Crystal & Space group & Case & Theory & Result & experiment \\
\hline
Pb5Hf3Ti2O15 & R3m & at 15 GPa & DFT (r2SCAN) & theoretical smallest direct gap 2.926 eV & - \\
NaLaZr2O6 & R3 & - & hybrid DFT (HSE06) & theoretical smallest direct gap 5.679 eV & - \\
BaOsGeO$_{6}$ & P312 & - & hybrid DFT (HSE06) & theoretical smallest direct gap 1.574 eV & - \\
C$_{10}$H$_{10}$Br$_{4}$N$_{2}$Pt & C2/m & +4.5% [001]/[010] shear strain & RS-DDH+SOC & theoretical smallest direct gap 2.376 eV & - \\
CsAgCdS$_{2}$ & I$\bar{4}$m2 & - & rev-vdW-DF2 & theoretical smallest direct gap 0.927 eV & CsAgCdS2 (alloy, I4/mmm): band gap 2.42 eV (diffuse reflectance) \\
Bi$_{2}$Si$_{2}$O$_{7}$ & C2/m & +1% equibiaxial strain in (001), other strain components zero & hybrid DFT (HSE06) & theoretical smallest direct gap 3.517 eV; hole mass (harmonic mean over directions) 0.867 m_e; energy relative to the unstrained cell 2.127 meV/atom; mean in-plane stress, positive in tension 2.780 GPa & - \\
Pb$_{3}$Si$_{3}$N$_{8}$ & P$\bar{6}$ & - & GLLB-SC & theoretical smallest direct gap 0.909 eV & - \\
ordered Sr$_{5}$N$_{2}$Se$_{0.5}$S$_{1.5}$ & P1 & -1% equibiaxial strain in (010) & MS0 & theoretical smallest direct gap 1.345 eV & - \\
ordered W$_{0.5}$Mo$_{0.5}$S$_{0.5}$Se$_{1.5}$ & P2$_{1}$/m & at p = 1 GPa & vdW-DF-cx & theoretical smallest direct gap 1.255 eV & - \\
AlBrI$_{2}$ & P$\bar{1}$ & at p = 4 GPa & HSE06+D3 & theoretical smallest direct gap 3.641 eV & - \\
CdZn4Se3Te2 & Cm & - & hybrid DFT (HSE06) & theoretical smallest direct gap 1.724 eV & - \\
LaCdPS & R-3m & - & hybrid DFT (HSE06) & theoretical smallest direct gap 1.569 eV & - \\
SrCaMgH$_{6}$ & P3m1 & - & hybrid DFT (HSE06) & theoretical smallest direct gap 4.163 eV; shear modulus (Hill average) 38.88 GPa; Young's modulus (Hill average) 92.29 GPa; elastic constant C11 101.3 GPa; elastic constant C12 16.96 GPa; elastic constant C13 27.59 GPa & - \\
RuAsP & P2/m & - & DFT (r2SCAN) & theoretical smallest direct gap 0.958 eV & - \\
wolframite indium tantalate & P2/c & +2% equibiaxial strain in (010) & mBJ & theoretical smallest direct gap 5.159 eV & - \\
PPbF7 & P-1 & - & hybrid DFT (HSE06) & theoretical smallest direct gap 7.220 eV & - \\
C$_{5}$H$_{5}$Br$_{3}$GaN & P2$_{1}$/c & - & HSE06+D3(BJ) & theoretical smallest direct gap 4.911 eV; shear modulus (Hill average) 3.95 GPa; Young's modulus (Hill average) 10.36 GPa; Poisson's ratio (Hill average) 0.312 & - \\
Mg$_{2}$AsBiO$_{6}$ & R3 & in the unit cell of Mg$_{2}$ScBiO$_{6}$ & mBJ & theoretical smallest direct gap 3.633 eV & - \\
platinum monosulfide (PtS) & P4$_{2}$/m & +2.25% [100]/[001] shear strain & sX-LDA & theoretical smallest direct gap 1.291 eV & unstrained PtS (P42/mmc): band gap 1.4 eV (powder, diffuse reflectance) \\
anatase hafnium dioxide & - & - & GW (G₀W₀@PBEsol) & theoretical smallest direct gap 6.743 eV & HfO2 (phase not stated): smallest direct gap 5.9 eV \\
ordered Ga$_{0.375}$Al$_{0.625}$P$_{0.875}$As$_{0.125}$ & R3m & +1.5% equibiaxial strain in (0001) & hybrid DFT (HSE06) & theoretical smallest direct gap 2.386 eV; energy relative to the unstrained cell 5.099 meV/atom; mean in-plane stress, positive in tension 2.784 GPa & - \\
NaGaGeSe$_{4}$ & I$\bar{4}$ & - & DFT-PBEsol & theoretical smallest direct gap 2.054 eV & - \\
ScAl3BN5 & Cm & - & DFT (r2SCAN) & theoretical smallest direct gap 2.969 eV & - \\
CN$_{2}$OSe$_{2}$ & P2$_{1}$2$_{1}$2$_{1}$ & at p = 2 GPa & HSE06+D3(BJ) & theoretical smallest direct gap 1.777 eV & - \\